Simulation summary

| formula | symmetry | case | functional | average volume per atom [Å³/atom] | experimental value |
|---|---|---|---|---|---|
| PtCu3 | Pmm2 | -2% uniaxial strain along [010] | r2SCAN | 13 | - |
| Ta2CuCo3Ni2 | Cmmm | - | MACE-MPA-0 (machine-learned potential) | 12 | - |
| ZrTi4N5 (zirconium titanium nitride) | #139 | - | r2SCAN | 10 | - |
| AlBSb2 | #160 | +2.25% (10-10) biaxial strain | PBEsol | 24 | - |
| SbAl7P2As6 | #6 | - | PET-OMAD-S (machine-learned potential) | 23 | - |
| MoW6 intermetallic | #12 | 3 GPa | PBEsol | 15 | - |
| CaMnF6 (calcium manganese fluoride) | #225 | - | vdW-DF-C09 | 17 | - |
| K2Rb2TeSe | #74 | - | PBEsol | 43 | - |
| MgHgS2 (magnesium mercury sulfide) | #156 | - | AM05 | 24 | - |
| Y2Si2S7 | #12 | - | MACE-MPA-0 (machine-learned potential) | 25 | - |
| C6H9N3S2 | P21 | - | HSE06+D3(BJ) | 12 | - |
| Hg3CdS4 (mercury cadmium sulfide) | #38 | - | Stillinger-Weber (force field) | 25 | - |
| Zn2Pb5S5Se2 | Cm | - | r2SCAN | 27 | - |
| Mo4Au3O12 (molybdenum gold oxide) | #204 | +1% (001) biaxial strain | PET-OMat-S (machine-learned potential) | 13 | - |
| Ni2Cu4Al9 | P-3m1 | at 20 GPa | MS-PBEl | 13 | - |
| Cs3Hg3P2 (cesium mercury phosphide) | #166 | - | PBEsol | 32 | - |
| CuCN | P6mm | - | SCAN+rVV10 | 14 | - |
| CaSnS2 | P4/nmm | started as Pmn21 | r2SCAN | 24 | - |
| Ga2Al2N3As | #8 | - | LDA | 13 | - |
| Mn2B2Ge | #65 | - | PBEsol | 9 | - |
| MgZr3N4 | I4/mmm | - | N12 | 11 | - |
| pyrochlore bismuth stannate | - | +1% (110) biaxial strain | HSE06 | 14 | - |
| CoPdSn6 | R-3 | - | optPBE-vdW | 25 | - |
| ZrSi6C3Ge4 | Cm | - | PBEsol | 15 | - |
| monoclinic benzene (C6H6) | #14 | 2 GPa | rVV10 | 8 | C6H6 (P21/c) at ambient pressure: volume 8.51 Å³/atom (296 K, diffraction) |
| La5P4S | #71 | - | PET-OMat-S (machine-learned potential) | 27 | - |
| MgZnTe2O8 | #3 | - | PBEsol | 11 | - |
| In5GaAlN7 (indium gallium aluminum nitride) | #160 | uniaxial [0001] strain of -1% | GFN1-xTB (tight binding) | 13 | - |
| Pd4LiAg2 intermetallic | #71 | - | PBEsol | 15 | - |
| Bi2AsSeCl | #119 | 2 GPa | PBEsol | 26 | - |
| NbW4Si3C8 | P3m1 | - | MS-B86bl | 12 | - |
| BiSbSe3 | Pm | - | MACE-MPA-0 (machine-learned potential) | 32 | - |